Simulation summary

compound & space group & system & functional & remark & result & experiment \\
\hline
hcp Co & P63/mmc & - & DFT (PBE) & without LO-TO splitting & highest zone-center phonon frequency 236 cm⁻¹ & - \\
Sn2SeCTe5 & P3m1 & - & rVV10 & - & formation energy 0.37 eV per atom & - \\
HfZrSi2O8 & Cm & - & WC & doubtful: it includes the strain energy of another functional's geometry & formation energy -3.05 eV per atom & - \\
Al4Se3S & P-6m2 & - & PET-MAD-S 1.6+D3(BJ) (machine-learned potential) & without LO-TO splitting & highest zone-center phonon frequency 458 cm⁻¹ & - \\
MoRuSi & F-43m & - & DFT (PBE) & - & formation energy -0.24 eV per atom & - \\
CdZnTe2 & P3m1 & - & DFT (LDA) & - & volume 30.1 Å³ per atom & - \\
PdMn & P4/mmm & - & DFT (LDA) & doubtful: the run may have ended in a false, metastable or unconverged electronic or spin state & volume 13.2 Å³ per atom & volume 14.84 Å³/atom (diffraction) \\
SrHgPBr & Pmm2 & +2% [001] uniaxial strain, lateral dimensions fixed & PET-OMAD-S+D3(BJ) (machine-learned potential) & - & lowest optical phonon at the zone centre (negative if imaginary) 52.52 cm⁻¹ & - \\